Simulation summary

## Na4Be4AsP3 (space group I4mm)
HSE06 results
theoretical band gap Eg: 2.18 eV

## In3AsS3 (space group Cm), +4.5% uniaxial strain along [001]
RS-DDH results
theoretical band gap Eg: 0.96 eV

## Mg2SeS (space group P-4m2), 2 + 2 superlattice
HSE06 results
theoretical band gap Eg: 3.92 eV

## antiperovskite Sr3SnO (space group Pm-3m), +2.4% biaxial strain in the (001) plane, other dimensions held
r²SCAN results
theoretical band gap Eg: 0.00 eV

## TlHCl (space group I4/mmm)
WC results
theoretical band gap Eg: 3.21 eV

## Ba2Nb2O7 (space group C2/m), -3% uniaxial strain along [010]
DD-RSH-CAM results
theoretical band gap Eg: 7.68 eV

## Ge3Pb11 (space group R3m)
PBEsol results
theoretical band gap Eg: 0.00 eV

## CsRbLa2O4 (space group P-6m2)
TM results
theoretical band gap Eg: 3.00 eV

## AgCuIn2Se4 (space group I-4)
AK13 results
theoretical band gap Eg: 0.65 eV
expt.: AgCuIn2Se4 (alloy, I-42d): band gap = 1.14 eV (film, optical absorption)

## Sn5CdSe6 (space group C2/m), on the lattice of Sn5GeSe6
HSE06 results
theoretical band gap Eg: 0.31 eV

## LaCo2NiC (space group P4/mmm)
r2SCAN+rVV10 results
theoretical band gap Eg: 0.00 eV

## LiN3 (space group C2/m)
DD-PBE0 results
theoretical band gap Eg: 6.45 eV

## In2AlGaSe6 (space group P1), at 4 GPa
r2SCANh results
theoretical band gap Eg: 2.07 eV

## SrCu2SiAs (space group I4mm), on the lattice of SrPd2SiAs
PBEsol results
theoretical band gap Eg: 0.00 eV

## LaAuGa2 (space group R-3m), -3% biaxial strain in the (0001) plane
HSE06 results
theoretical band gap Eg: 0.00 eV

## HgBe3Te4 (space group Amm2)
r²SCAN results
theoretical band gap Eg: 0.97 eV

## CuSeO3 (space group P-1), at 2 GPa
PBEsol+SOC results
remark: not the ground state; doubtful: the gap is so narrow that the bands may be crossed or inverted
theoretical band gap Eg: 0.03 eV
expt.: CuSeO3 (phase not stated) at ambient pressure: band gap = 3.9 eV

## CuPSe (space group Pnma), on the lattice of CuPS
r²SCAN results
theoretical band gap Eg: 0.00 eV

## Hf3Si2 (space group P4/mbm), +1% biaxial strain in the (001) plane
revTPSS results
theoretical band gap Eg: 0.00 eV

## TiHfZr2 (space group P4/mmm), on the lattice of ScHfZr2
HSE06 results
theoretical band gap Eg: 0.00 eV

## Pb8S3Se4Te (space group R3m)
PBE0 results
theoretical band gap Eg: 1.39 eV

## CaZn3SeTe3 (space group R3m), -1.6% biaxial strain in the (0001) plane
HSE06 results
theoretical band gap Eg: 2.26 eV

## CuF3 (space group P6322)
MS1 results
theoretical band gap Eg: 0.00 eV

## ScCoFeGe2 (space group I-4m2), -2.25% biaxial strain in the (001) plane, other dimensions held
HSE06 results
theoretical band gap Eg: 0.00 eV

## Li2Bi2O2SSe (space group P4mm)
r²SCAN results
theoretical band gap Eg: 1.74 eV

## AlYPd2 (space group P4/mmm), on the lattice of MgYPd2
PBEsol results
theoretical band gap Eg: 0.00 eV

## BeCdZn4S2TeSe3 (space group P1)
LDA results
theoretical band gap Eg: 1.17 eV

## NaC2O2 (space group C2/m)
HSE06 results
theoretical band gap Eg: 3.43 eV

## CuBS2 (space group I-42d), -0.5% uniaxial strain along [110]
LDA results
theoretical band gap Eg: 1.64 eV
expt.: unstrained CuBS2 (I-42d): band gap = 3.61 eV (powder, UV-Vis diffuse reflectance)

## GeC (space group Ama2)
PBEsol results
theoretical band gap Eg: 0.00 eV

## KLi2F3 (space group Immm), -0.8% biaxial strain in the (010) plane
GW (G0W0 from HSE06) results
theoretical band gap Eg: 11.88 eV

## rock-salt CaO, -1% biaxial strain in the (111) plane
HSE06 results
theoretical band gap Eg: 5.23 eV
expt.: unstrained CaO (rocksalt, Fm-3m): band gap = 6.9 eV